DFT results

formula  symmetry  case  functional  remark  result  measured
monoclinic GeSeSO₈  Cm  -  rVV10  -  harmonic mean of the directional hole effective masses 3.535 m0; G_VRH 10.20 GPa; Hill Young's modulus EH 26.52 GPa; highest phonon frequency at q = 0 for the cell used in the calculation 1283 cm-1; mixing energy relative to GeS₂O₈ and GeSe₂O₈ in the C2/m structure 2.465 meV per atom; Hill-averaged Poisson ratio 0.300  -
Cs2KInBr3Cl  Pm  -  PBEsol  doubtful  harmonic mean of the directional hole effective masses 1.149 m0  -
GeO2  P-3m1  -  DD-r2SCANH  -  calculated smallest direct gap 6.981 eV  GeO2 (rutile, P42/mnm): band gap 4.6 eV (single crystal, spectroscopic ellipsometry)
tetragonal Ti₃HfCN₃  P4/mmm  -  LDA  -  calculated band gap 0.00 eV  -
tetragonal CaMg₂Ni₂  I4/mmm  -  PBEsol  -  room-temperature resistivity 10.5 μΩ-cm  -
trigonal SnHgS₂  P-3m1  -  PBEsol  -  lowest zone-center optical phonon frequency (negative if imaginary) 13.92 cm-1  -
trigonal CaSn₂S₃  P-3m1  lattice fixed to that of CaSn₂Se₃  PBEsol  -  calculated smallest direct gap 0.573 eV  -
AgSnGaF6  P312  -2% biaxial strain in the (11-20) plane  HSE03  -  calculated smallest direct gap 4.178 eV  -
tetragonal In₂AlGaS₄  I-42m  lattice fixed to that of In₂AlGaSe₄  r2SCAN  without LO-TO splitting  highest-frequency Γ mode without LO–TO splitting 452 cm-1  -
tetragonal AgCuTlInSe₄  I-4  -  PBEsol  without LO-TO splitting  highest-frequency Γ mode without LO–TO splitting 209 cm-1  -
MoSi2-type Ti₂Zn  -  -  SOGGA  -  DOS within ~0.4 eV of EF 0.913 states/eV per atom  -
trigonal Sn₆STe₅  P-3m1  -  r2SCAN  -  lowest zone-center optical phonon frequency (negative if imaginary) -66.66 cm-1  -
monoclinic LuBrI₂  P2₁/m  (010) in-plane biaxial strain of +1.5%, no out-of-plane cell relaxation  r2SCAN+D3(BJ)  -  total energy per atom referenced to zero strain 1.039 meV per atom; average in-plane stress (σxx + σyy)/2 (tensile > 0) 0.281 GPa  -
monoclinic CsRbMg₃SiAs₄  P2  [010]–[100] shear strain: +4.5%  LDA  -  total energy per atom referenced to zero strain 4.527 meV per atom; shear stress τ 1.242 GPa  -
tetragonal CdZnSi₂As₄  I-4  (100) plane strained biaxially by +2%  r2SCAN  -  lowest zone-center optical phonon frequency (negative if imaginary) 64.88 cm-1  -
tetragonal InGa₆As₇  I-4m2  -  r2SCAN  -  V/N 23.5 A^3/atom  -